Computed values

crystal, space group, system, theory, atomic volume [Å³ per atom], measured
BaAlBO3F2, P-62c, +0.75% [0001] uniaxial strain, PBEsol, 12.0, unstrained BaAlBO3F2 (P63/m): volume = 12.12 Å³/atom (diffraction)
Zn2C, Pnnm, -, AM05, 12.1, -
Zr5Al2C3, R-3m, under biaxial strain of -0.8% in the (11-20) plane, PBEsol, 16.0, -
Ge3SeTe2, C2/m, -, PET-OMat-S (machine-learned potential), 25.6, -
Ti2MnOs, Fm-3m, at p = 4.5 GPa, PBE, 13.8, -
In3BN4, P3m1, -, PBEsol, 13.1, -
Hf2ZrSiO8, P2, -, r2SCAN, 12.5, -
Pb4S3Se, R-3m, -, MACE-MPA-0 (machine-learned potential), 28.0, -